Computed values

At the PBE+D3(BJ) level, TaWSe2Te2 (P3m1) shows a lattice constant a of 3.427 Å, a lattice constant c of 26.53 Å, a density of 9.571 g/cm³, a mean distance to the nearest neighbour of 2.647 Å, a shortest distance from W to its first shell of neighbours of 2.553 Å and a longest distance from W to its first shell of neighbours of 2.720 Å.
According to DFT (r2SCAN), cubic caesium iodide has a volume of 49.1 Å³ per atom. Measurements on it find a volume of 47.62 Å³/atom (diffraction).
According to DFT-LDA, Pb2NaRbCl6 (P4/mmm) (at 3 gigapascals) has a volume of 30.3 Å³ per atom.
According to WC, NbHfC2 (P4/mmm) has a density of states within about 0.2 eV of the Fermi level of 0.299 states/eV per atom.
At the DFT (PBEsol) level, a sheet of NiPtO4 (+2% biaxial strain in its plane) shows an ionization potential of 7.27 eV.
According to PBE+U, ReFe6Ca4O16 (Fmm2) has a formation energy of -2.21 eV per atom.
According to DFT (PBE), YNbNiZn (Pm) has a volume of 18.2 Å³ per atom.
At the PBE+D3(BJ) level, MgCuPI (R3m) shows a formation energy of -0.43 eV per atom.
At the vdW-DF-C09 level, IrVSi (P-62m) (remark: doubtful: it includes the strain energy of another functional's geometry) shows a formation energy of -0.60 eV per atom.
At the SevenNet-l3i5 (machine-learned potential) level, Ti4CP2 (P-62m) shows a lowest optical phonon at the zone centre (negative if imaginary) of 99.42 cm⁻¹.
According to PBE+D4, MgH4ZnO4 (P2/m) ((100) plane strained biaxially by +2.4%) has an energy relative to the unstrained cell of 5.544 meV/atom and a mean in-plane stress, positive in tension of 4.327 GPa.
According to DFT (PBE), MnRb5Si2 (P6_3/mmc) has a volume of 43.6 Å³ per atom.